First-principles data

1. NiAs-type ScTe in P63/mmc, +3% biaxial strain in the (0001) plane, other dimensions held: DFT (LDA) density of states within about 0.2 eV of the Fermi level 0.833 states/eV per atom
2. orthorhombic InOBr in Pmmn, +3% axial strain in the [010] direction: PBE+D3(BJ) (remark: without LO-TO splitting) highest zone-center phonon frequency 552 cm⁻¹
3. RuGe in F-43m: LAK (remark: doubtful: the gap is so narrow that the bands may be crossed or inverted) calculated smallest direct gap 0.079 eV [experiment: RuGe (B20 cubic, P213): band gap = 0.15 eV (ceramic, electrical resistivity)]
4. rhombohedral Cd2SeTe in R3m: HSE06@PBE calculated band gap 0.93 eV